Q: What does DFT (PBEsol) give for Ga₂ScAlO₆ [R3] (R3 chemical order, 88% hetero-pairs)?
A: The atomic volume is 9.9 Å³/atom.

Q: What does SevenNet-0+D3(BJ) (machine-learned potential) give for Pb₃ZrTi₂O₉ [Pmm2] (-1% (001) biaxial strain)?
A: The atomic volume is 13.7 Å³/atom.

Q: What does EAM (force field) give for W₃Mo₂ [C2/m] (-2% (010) biaxial strain)?
A: The atomic volume is 15.5 Å³/atom.

Q: What does MACE-MPA-0 (machine-learned potential) give for CrCTe [Pmn2₁] (-1% (010) biaxial strain) (remark: doubtful: it relaxed to a cell whose proportions differ from the given one's by over 8%)?
A: The atomic volume is 15.1 Å³/atom.

Q: What does rigid-ion Morse (force field) give for SrAl₂TiO₆ [R32] (at 1.5 GPa)?
A: The atomic volume is 10.5 Å³/atom.

Task: estimate the PET-MAD-S 1.6+D3(BJ) (machine-learned potential) result for AlB7N6P2 [Cm] (at 1.5 GPa).
Answer: atomic volume 10.4 Å³/atom

Task: estimate the rigid-ion Morse (force field) result for GeSi₃O₈ [P3] (uniaxial [0001] strain of +1.6%).
Answer: atomic volume 17.7 Å³/atom

Q: What does DFT (PBE) give for KAuO₂ [Cmcm] (uniaxial [001] strain of +1%)?
A: The atomic volume is 20.7 Å³/atom.
In experiments on unstrained KAuO2 (Pmmm), the volume is 15.75 Å³/atom (diffraction).

Q: What does DFT (PBE) give for Pd₄Sn₃Si [R3]?
A: The atomic volume is 18.4 Å³/atom.

Q: What does DFT (PBEsol) give for SiGe [P3m1] (-1% biaxial strain in the (10-10) plane)?
A: The atomic volume is 21.1 Å³/atom.

Task: estimate the DFT (PBEsol) result for Y₃ScCu₄ [Im-3m].
Answer: atomic volume 19.2 Å³/atom

Task: estimate the DFT (PBEsol) result for Pb2SnSSe2 [Immm] (-0.75% uniaxial strain along [100]).
Answer: atomic volume 26.8 Å³/atom

Task: estimate the SevenNet-0 (machine-learned potential) result for FeCo9 [P-6m2] (+4.5% uniaxial strain along [1-100]).
Answer: atomic volume 11.1 Å³/atom

Q: What does DFT (PBEsol) give for TaNb₂VO₁₀ [Pm] (uniaxial [100] strain of -1%)?
A: The atomic volume is 13.3 Å³/atom.

Task: estimate the PBE+D3(BJ) result for AuAg₂Sn₃ [Fmm2].
Answer: atomic volume 21.7 Å³/atom

Task: estimate the DFT (PBE) result for Zr₂CoCu [Pm].
Answer: atomic volume 17.0 Å³/atom

Task: estimate the r2SCAN meta-GGA result for Pb5S2Se3 [R-3m].
Answer: atomic volume 28.1 Å³/atom

Task: estimate the PET-OMat-S (machine-learned potential) result for VO2 [I4/mmm].
Answer: atomic volume 24.8 Å³/atom
Experimentally, VO2 (P21/c) has a volume of 9.79 Å³/atom (diffraction).

Task: estimate the SevenNet-l3i5 (machine-learned potential) result for bromellite (BeO) (uniaxial [0001] strain of -1.5%).
Answer: atomic volume 6.9 Å³/atom
Measurements on unstrained BeO (P63mc) find a volume of 6.90 Å³/atom (diffraction).

Q: What does EAM (force field) give for Ni3Fe [R-3m] (at 6 GPa)?
A: The atomic volume is 10.4 Å³/atom.
Experiment gives Ni3Fe (Pm-3m) at ambient pressure a volume of 11.14 Å³/atom (diffraction).

Task: estimate the PET-OMat-S (machine-learned potential) result for C54 TiSi₂ (-1% (001) biaxial strain).
Answer: atomic volume 13.9 Å³/atom
When unstrained TiSi2 (Fddd) is measured, the volume is 14.14 Å³/atom (diffraction).

Task: estimate the SevenNet-0 (machine-learned potential) result for cubic spinel Mn₃O₄.
Answer: atomic volume 11.9 Å³/atom
In experiments on Mn3O4 (I41/amd), the volume is 11.16 Å³/atom (diffraction).

Q: What does DFT (PBE) give for Pb₂GeSe₃ [P-3m1]?
A: The atomic volume is 27.4 Å³/atom.

Q: What does PET-OMat-S (machine-learned potential) give for BaPbSn2O6 [P4/mmm] (P4/mmm order with 33% unlike pairs)?
A: The atomic volume is 14.4 Å³/atom.